DFT results

Compound & Symmetry & Case & Theory & Remark & Volume [A^3/atom] & expt. \\
\hline
SnSiO$_4$ & P312 & +1.5% biaxial strain parallel to (0001) & DFT (PBEsol) & - & 20 & - \\
In$_2$VCl$_5$Br & I4mm & - & r2SCAN meta-GGA & - & 26 & - \\
K$_2$SiAsP & Ima2 & -1.6% [001] uniaxial strain & MACE-MPA-0 (machine-learned potential) & - & 29 & - \\
Pt$_3$ZrTeSe$_7$ & P3m1 & under 1.5 GPa & rev-vdW-DF2 & - & 22 & - \\
Ca$_2$SnSe$_4$ & Cmmm & - & DFT (PBEsol) & - & 28 & - \\
GeCl$_2$F$_2$ & Fdd2 & - & r2SCAN+D3(BJ) & - & 23 & - \\
Sc$_4$Si$_3$GeO$_{14}$ & R$\bar{3}$m & - & rigid-ion Morse (force field) & doubtful: it relaxed to a cell whose proportions differ from the given one's by over 8% & 10 & - \\
Ti4CuAl & P4/mmm & - & r2SCAN meta-GGA & - & 16 & - \\
Ag$_2$Cu$_3$ & R$\bar{3}$m & - & HSE06 hybrid DFT & - & 15 & - \\
C$_{46}$H$_{26}$Br$_6$N$_8$O$_{12}$ & P$\bar{1}$ & under 3 GPa & rVV10 & - & 10 & - \\
NaGeP & P63mc & - & PET-MAD-S 1.6 (machine-learned potential) & - & 21 & - \\
MnCo$_5$Tl$_6$ & Cmmm & -1% biaxial strain parallel to (001) & DFT (PBEsol) & - & 16 & - \\
Cd$_4$AsSe$_2$I & C2 & - & HSE06 hybrid DFT & - & 31 & - \\
α-nickel molybdate & - & +1.6% biaxial strain parallel to (100) & r2SCAN+rVV10 & - & 12 & - \\
LuBiO$_4$ & P2/c & - & r2SCAN meta-GGA & - & 13 & - \\
Ga$_5$N$_2$PAs$_2$ & R3m & - & DFT (PBEsol) & - & 17 & - \\
TlPtBiO$_6$ & P312 & - & DFT (PBEsol) & - & 13 & - \\
WZnSi$_2$ & I$\bar{4}$m2 & - & DFT (PBEsol) & - & 14 & - \\
W$_2$MnPtNi$_2$ & P4mm & - & PET-OMat-S (machine-learned potential) & not the ground state & 14 & - \\
Na2TiF6 & P-31m & - & MS-B86bl & - & 14 & Na2TiF6 (P-3m1): volume = 13.93 Å³/atom (diffraction) \\
MnCo$_2$Mg$_3$ & P4/mmm & - & r2SCAN meta-GGA & - & 16 & - \\
Nb$_2$Co & P$\bar{3}$m1 & - & WC & - & 15 & - \\
ZrMoWO$_8$ & Cm & under 3 GPa & MACE-MPA-0 (machine-learned potential) & - & 15 & - \\
LaY$_3$Si$_4$ & Pm & Amm2 atomic arrangement with 39% mixed pairs & r2SCAN+D3(BJ) & - & 22 & - \\